Calculated properties

GaTaO4 (Cmc21), +2% biaxial strain in the (010) plane; PET-OMat-S (machine-learned potential); atomic volume 13.2 Å³ per atom
Ti2LaKO6 (P4/mmm); r2SCAN (remark: without LO-TO splitting); highest phonon wavenumber at q = 0 (without LO–TO splitting) 746 cm-1
CrNaSe2 (R-3m); PBE; atomic volume 21.1 Å³ per atom [experiment: volume = 20.34 Å³/atom (4 K, diffraction)]
Fe (Im-3m), -0.8% biaxial strain in the (001) plane; r2SCAN; electronic DOS in a window of about ±0.2 eV centered on the Fermi energy 0.879 states/eV per atom; average Fermi velocity 3.919 10⁵ m/s; degree of spin polarisation around E_F 10.59 %; largest atomic spin magnetic moment 2.377 μ_B [experiment: unstrained Fe (Im-3m): ordered moment = 2.2 μB (for Fe, polarized neutron diffraction)]
Pt2TiHfS8 (C2/m); PBE (remark: doubtful: the gap is so narrow that the bands may be inverted); hole effective mass (harmonic mean over directions) 0.498 m_e
Nb3TaSe8 (P3m1); PET-OMat-S (machine-learned potential) (remark: doubtful: it includes the strain energy of another functional's geometry); formation energy per atom -0.81 eV atom⁻¹
Al2GaP3 (P3m1), on the lattice of InAl2P3; PBEsol; hole effective mass (harmonic mean over directions) 0.255 m_e
Al3GaO6 (Cm); PBE; atomic volume 10.0 Å³ per atom